DFT results

K2Na2ThO4 (C2/m)
functional: r²SCAN
lattice constant a: 12.64 Å
lattice constant b: 3.724 Å
lattice constant c: 8.879 Å

IrCo (I41/amd)
functional: PET-OMat-S (machine-learned potential)
bulk modulus: 182 GPa

scheelite GdNbO₄(101) slab, slab thickness = 9.4 Å
functional: r²SCAN
largest spin moment on one atom: 6.933 μB

WSeS (P6̄m2), Cl substitutional on S (ClS), 1 of 8 replaced
functional: LDA
remark: doubtful: it includes the strain energy of another functional's geometry
substitution energy: 1.49 eV

KInO₂(112̄0) slab (P6₃/mmc), slab thickness = 5.0 Å
functional: HSE06
calculated smallest direct gap: 3.217 eV

SnHgSe₂ (R3m)
functional: MS2
calculated smallest direct gap: 0.425 eV

Ag2CdSiS4 (Pmn21), Bi substituting for S (site 1 of 3), 1 in 16
functional: HSE06
calculated widest gap near the Fermi level: 0.816 eV
calculated gap between filled and empty levels: 0.816 eV
net spin moment of the cell: 1 μB
largest spin moment on one atom: 0.264 μB
observed: undoped Ag2CdSiS4 (Pmn21): band gap = 2.56 eV (powder, diffuse reflectance)

KMnF₃ (P2₁/m)
functional: PBEsol
remark: not the ground state
shortest distance between two atoms: 2.100 Å

BaSrMgAs₂(110) slab (Cmc2₁), slab thickness = 13.1 Å
functional: PBEsol
surface energy: 0.90 J/m²

CaPtAl₄ (P2₁/m), In substitutional on Al (InAl) (4-fold site), 1 of 16 replaced
functional: SCAN+rVV10
density of states within about 0.4 eV of the Fermi level: 0.308 states/eV per atom

Hf₂TaNb₃N₆ (P3m1)
functional: r²SCAN+rVV10
density of states within about 0.4 eV of the Fermi level: 0.248 states/eV per atom

Ba₂CoB₂O₆(010) slab (C2/m), slab thickness = 7.9 Å
functional: HSE06
remark: not the ground state
surface energy: 0.81 J/m²

HfZr₃CN₃ (P4mm), neutral Zr-on-Hf antisite (ZrHf), 32-atom supercell, elemental reference states
functional: HSE06
remark: doubtful: it includes the strain energy of another functional's geometry
formation energy: -0.14 eV

Sc5Se4S (Immm)
functional: r²SCAN
lattice constant a: 3.819 Å
lattice constant b: 5.412 Å
lattice constant c: 19.18 Å

Ir₂RhAl₄ (P2/m)
functional: PBEsol+DMFT
calculated band gap: 0.00 eV

MgZn2O3 (P-3m1), (10-10) surface, 7.8 Å film
functional: HSE06
surface energy: 2.06 J/m²

MgScPd₅Pt (I2₁2₁2₁)
functional: r²SCAN
calculated band gap: 0.00 eV

CaCuBi(101̄0) slab (P6₃mc), slab thickness = 11.9 Å
functional: MACE-MPA-0 (machine-learned potential)
surface energy: 0.68 J/m²

MoSeTe (Pnnm), sheet, 2 layers
functional: HSEsol
calculated band gap: 1.58 eV

ordered AlP₀.₈As₀.₂(010) slab (Cm), slab thickness = 5.8 Å
functional: r²SCAN+D4
electron affinity: 5.06 eV

Co₂AgSn₄(101̄1) slab (R3̄m), slab thickness = 3.6 Å
functional: LDA
work function: 4.35 eV

Ca₃Mg₄ (P6₃/m), neutral Ca interstitial (Caᵢ), 28-atom cell, Mg-rich growth conditions
functional: MS0
remark: doubtful: it includes the strain energy of another functional's geometry
formation energy: 1.04 eV

SrHI, Se substitutional on I (SeI) in a sheet, 1 of 8 replaced
functional: HISS
calculated widest gap near the Fermi level: 3.078 eV
calculated gap between filled and empty levels: 2.155 eV
net spin moment of the cell: 1 μB
largest spin moment on one atom: 0.744 μB

Ca₂Pt₃Cu (R3̄m)
functional: HSE06
bulk modulus: 120 GPa

Cs₂PbCl₂Br₂(100) slab (I4/mmm), slab thickness = 8.4 Å
functional: PET-OMat-S (machine-learned potential)
surface energy: 0.11 J/m²

In₇P₃AsSb₃ (Cm)
functional: HSE06
calculated gap between filled and empty levels: 0.119 eV

Ca₂ZnGa₄Al₃ (P4̄m2), neutral Ca vacancy (VCa), 30-site supercell
functional: PBEsol
density of states within about 0.4 eV of the Fermi level: 0.258 states/eV per atom

CsLiTlBi (R3m), neutral Tl vacancy (VTl), 32-atom supercell, elemental reference states
functional: r²SCAN
formation energy: 0.82 eV

Ta₃V₂Mo₃(010) slab (Immm), slab thickness = 6.7 Å
functional: HSE06
work function: 4.90 eV

ordered Hf₀.₇₅Zr₀.₂₅O₂ (Pm)
functional: PBEsol
volume: 9.7 Å³ per atom

MgYPdAu(110) slab (F4̄3m), slab thickness = 7.2 Å
functional: rMS-RPBEl
work function: 3.29 eV

Na₃CrO₄ (I4̄2m)
functional: GAM
net magnetic moment: 0.12 μB per atom